{"compound": "Pb₃SeTe₂", "space_group": "Immm, no. 71", "method": "BEEF-vdW", "calculated smallest direct gap [eV]": 0.750}
{"compound": "LaNa₂S₃ScSe", "space_group": "Pm, no. 6", "system": "using the Na₂YScSeS₃ cell parameters", "method": "HSE", "calculated smallest direct gap [eV]": 2.564}
{"compound": "ordered Cd₀.₅Hg₀.₅S", "space_group": "P3m1, no. 156", "method": "HSE", "calculated smallest direct gap [eV]": 1.078}
{"compound": "ordered In₀.₅Al₀.₅N", "space_group": "Pmn2₁, no. 31", "system": "under uniaxial strain of +1.6% in the [010] direction, other dimensions fixed", "method": "GGA-PBEsol", "calculated smallest direct gap [eV]": 0.952, "experiment": "In0.5Al0.5N (alloy, wurtzite, P63mc): optical gap 2.56 eV (film, sputtered on sapphire, degenerate n-type 10^20-10^21 cm-3, Burstein-Moss shifted)"}
{"compound": "Ag₂Br₆InSc", "space_group": "R3, no. 146", "method": "DFT-LDA", "calculated smallest direct gap [eV]": 1.937}
{"compound": "AuCa₂P", "space_group": "R3m, no. 160", "method": "evGW0@r2SCAN", "calculated smallest direct gap [eV]": 1.209}
{"compound": "ordered Ga₀.₅Al₀.₅P₀.₇₅Sb₀.₂₅", "space_group": "R3m, no. 160", "method": "HSE", "calculated smallest direct gap [eV]": 0.815}
{"compound": "trilithium phosphate", "space_group": "P-43m, no. 215", "method": "HSE", "calculated smallest direct gap [eV]": 7.354, "experiment": "Li3PO4 (γ, Pnma): band gap 8.0 eV (single crystal)"}
{"compound": "Bi₃ScSe₆", "space_group": "R3m, no. 160", "method": "DFT-LDA", "calculated smallest direct gap [eV]": 0.601}
{"compound": "chalcopyrite silver gallium diselenide", "method": "HSE", "calculated smallest direct gap [eV]": 1.395, "experiment": "band gap 1.8 eV (chalcopyrite, 298 K, direct)"}
{"compound": "AcCsSeTe", "space_group": "R3m, no. 160", "system": "under uniaxial strain of -2.4% in the [0001] direction, other dimensions fixed", "method": "r²SCAN", "calculated smallest direct gap [eV]": 2.625}
{"compound": "F₆PtZn", "space_group": "R-3, no. 148", "system": "using the PtHgF₆ cell parameters", "method": "revM11", "calculated smallest direct gap [eV]": 10.04}
{"compound": "GaAlAsSb", "space_group": "P3m1", "system": "at 8 GPa", "method": "HSE", "calculated smallest direct gap [eV]": 1.190}
{"compound": "BaZnBO3F", "space_group": "P-6", "system": "+3% biaxial strain in the (11-20) plane, other dimensions held", "method": "RS-DDH", "calculated smallest direct gap [eV]": 7.404}
{"compound": "AgBrO₂Sr₂", "space_group": "R-3m, no. 166", "method": "HSE", "calculated smallest direct gap [eV]": 4.404}
{"compound": "Al₄CdP₄Te", "space_group": "R3m, no. 160", "system": "-1% uniaxial strain parallel to [11-20]", "method": "TASK", "calculated smallest direct gap [eV]": 2.159}
{"compound": "CdPb₆Se₇", "space_group": "I4/mmm, no. 139", "system": "(110) in-plane biaxial strain of -0.5%", "method": "ωB97X", "remark": "doubtful: the k-mesh, or the interpolation on it, may be too coarse", "calculated smallest direct gap [eV]": 7.594}
{"compound": "GePbS₆Se₂Zr₂", "space_group": "Cm, no. 8", "system": "(100) in-plane biaxial strain of +0.5%", "method": "rVV10", "calculated smallest direct gap [eV]": 0.810}
{"compound": "Ca₂P₂Sr", "space_group": "P-3m1, no. 164", "method": "GLLB-SC", "calculated smallest direct gap [eV]": 3.767}
{"compound": "Mg₆O₈Zr", "space_group": "Fm-3m, no. 225", "method": "RS-DDH", "calculated smallest direct gap [eV]": 7.537}
{"compound": "GaIn₂LaO₆", "space_group": "R-3, no. 148", "method": "QSGW", "calculated smallest direct gap [eV]": 5.298}
{"compound": "ordered Hf₀.₈Zr₀.₂S₁.₂Se₀.₈", "space_group": "P3m1, no. 156", "method": "DFT-LDA", "calculated smallest direct gap [eV]": 1.061}
{"compound": "SiO2", "space_group": "P21", "system": "at 4 GPa", "method": "HISS", "calculated smallest direct gap [eV]": 8.807, "experiment": "SiO2 (P42/mnm) at ambient pressure: optical gap 8.75 eV (single crystal, 290 K, optical absorption threshold)"}
{"compound": "Cd2Zn2S3Se", "space_group": "Cmm2", "system": "+2.4% uniaxial strain along [010]", "method": "HSE", "calculated smallest direct gap [eV]": 2.218}